Calculated properties

Formula & Space group & Functional & Remark & Volume [Å³ per atom] & lab value \\
\hline
TiO2 & P63/mmc & LDA & - & 24 & TiO2 (P42/mnm): volume 10.41 Å³/atom (diffraction) \\
B$_4$PN$_3$ & No. 215 & SevenNet-l3i5 (machine-learned potential) & - & 7 & - \\
ordered BiSbSe$_{0.5}$Te$_{2.5}$ & No. 6 & PBE+D3(BJ) & - & 32 & - \\
potassium sodium telluride (KNaTe) & No. 62 & PBE & - & 35 & volume 33.78 Å³/atom (diffraction) \\
ordered Hf$_{0.75}$Ti$_{0.25}$Si$_{0.5}$Ge$_{0.5}$ & No. 69 & PET-OMat-S (machine-learned potential) & - & 18 & - \\
CdAg$_3$ intermetallic & No. 221 & PBEsol & - & 17 & - \\
γ-PtBi$_2$ & - & MACE-MPA-0 (machine-learned potential) & - & 27 & PtBi2 (Pa-3): volume 25.09 Å³/atom (diffraction) \\
barium titanium tin oxide (Ba$_2$TiSnO$_6$) & No. 225 & LDA & - & 13 & - \\
Nb6BiSb & Pm-3 & rSCAN & - & 19 & - \\
Mg$_2$Zn$_4$S$_3$Te$_3$ & No. 8 & PET-OMat-S+D3(BJ) (machine-learned potential) & - & 25 & - \\
TaNb3 & Fm-3m & PET-OMAD-S (machine-learned potential) & - & 18 & - \\
C & Fd-3m & PBE & - & 6 & volume 5.67 Å³/atom (diffraction) \\
Cd2AsBr & P3m1 & PBE & - & 33 & - \\
CuSbS$_2$ & No. 31 & PBEsol & - & 20 & CuSbS2 (Pnma): volume 20.70 Å³/atom (diffraction) \\
calcium iridium oxide (Ca$_2$Ir$_3$O$_8$) & No. 166 & SevenNet-0 (machine-learned potential) & - & 13 & - \\
gallium aluminum oxide (GaAlO$_3$) & No. 161 & PBE & - & 9 & - \\
ReSSe & No. 160 & PBE+D3(BJ) & - & 18 & - \\
copper tin oxide (CuSnO$_2$) & No. 99 & LDA & - & 14 & - \\
Ge$_2$PbSiN$_4$O$_2$ & No. 1 & PBEsol & - & 15 & - \\
K5AuAsP & P63mc & revPBE & - & 36 & - \\
cubic BaSnO3 & Pm-3m & r²SCAN+D3(BJ) & - & 14 & volume 13.87 Å³/atom (diffraction) \\
Cd2Zn8Te3S3Se4 & Pm & LDA & - & 23 & - \\
tin titanium oxide (SnTiO$_4$) & No. 47 & PBEsol & - & 11 & - \\
ordered Mo$_{0.75}$W$_{0.25}$O$_3$ & No. 229 & r2SCAN & - & 14 & - \\
barium manganese antimonide (BaMn$_2$Sb$_2$) & No. 139 & PBE & not the ground state & 27 & - \\
CsLuS2 & P63/mmc & PET-OMAD-S (machine-learned potential) & - & 27 & - \\
4H-Cu & - & MACE-MPA-0 (machine-learned potential) & - & 12 & Cu (Fm-3m): volume 11.58 Å³/atom (diffraction) \\
beta-NaS & P63/mmc & PBEsol & - & 22 & NaS (R-3m): volume 26.23 Å³/atom (diffraction) \\
ordered SnS$_{0.25}$Se$_{0.5}$Te$_{0.25}$ & No. 6 & rev-vdW-DF2 & - & 28 & - \\
TiLi intermetallic & No. 221 & r2SCAN & doubtful & 17 & - \\
ordered Cd$_{0.75}$Hg$_{0.25}$S$_{0.25}$Te$_{0.75}$ & No. 160 & LDA & - & 31 & - \\
hafnium vanadium sulfide (HfVS$_4$) & No. 10 & PBE+D3(BJ) & - & 19 & - \\